Crystal & Space group & measured & Method & Remark & Result \\
\hline
CrCl2 & Pnnm & ordered moment = 3.68 μB (for Cr, 4.2 K) & optB88-vdW & - & m_spin(Cr) 3.32 μ_B \\
Ba(IO3)2·H2O & C2/c & - & revPBE & from a calculation that gave no moduli & c11 8.8 GPa; c12 5.3 GPa; c13 9.9 GPa; c33 56.5 GPa; c44 14.9 GPa; c66 -6.5 GPa \\
LaCoGe3 & I4mm & - & LDA & - & ΔEf -0.70 eV/atom \\
strontiofluorite (SrF2) & - & zone-centre LO phonon = 375 cm⁻¹ & revPBE & - & highest phonon frequency as q → 0 including the nonanalytic term 354 cm^-1; ωLO(Γ) 354 cm^-1 \\
YbPO4 & I41/amd, tetragonal & formation enthalpy = -1937 kJ/mol (powder, 298 K, oxide-melt drop solution calorimetry) & vdW-DF3-opt2 & - & ΔEf -2.89 eV/atom \\
Fe2P-type Pt2Ge & P-62m, hexagonal & - & PBE & - & volume per atom 15.9 A^3/atom \\
monoclinic B2S3 & P21/c, monoclinic & volume = 20.04 Å³/atom (diffraction) & r2SCAN & - & volume per atom 21.3 A^3/atom \\
NbTbBa2O6 & I4/m, tetragonal & volume = 15.19 Å³/atom (diffraction) & PBE & - & volume per atom 15.5 A^3/atom \\
LaOs2 & P63/mmc & LaOs2 (Fd-3m): volume = 19.29 Å³/atom (diffraction) & r2SCAN & - & volume per atom 19.2 A^3/atom \\
spinel Cr2CdS4 & - & a = 10.21 Å (spinel) & PBE & - & cell parameter a 10.314 Å \\
NaCl & - & static permittivity = 5.9 & r²SCAN+D3 & - & low-frequency dielectric constant 5.2 \\
UB2 & P6/mmm & a = 3.136, c = 3.988 Å (AlB2 type) & r²SCAN-L & - & cell parameter a 3.091 Å; unit-cell edge length c 4.042 Å \\
hcp Sc & - & - & PBE+D3 & - & m_spin(Sc) 0.00 μ_B \\
NaCl-type LiI & - & volume = 27.00 Å³/atom (diffraction) & LAK & - & volume per atom 28.5 A^3/atom \\
rubidium-intercalated graphite (RbC8) & - & a = 4.95, c = 22.78 Å (on the paper's own axes) & B3LYP & - & cell parameter a 4.955 Å; cell parameter along the b axis 8.578 Å; unit-cell edge length c 23.330 Å \\
Na2SiO3 & Cmc21, orthorhombic & a = 10.43, b = 6.02, c = 4.81 Å (diffraction, on the paper's own axes) & MS2 & - & cell parameter a 10.500 Å; cell parameter along the b axis 6.075 Å; unit-cell edge length c 4.786 Å \\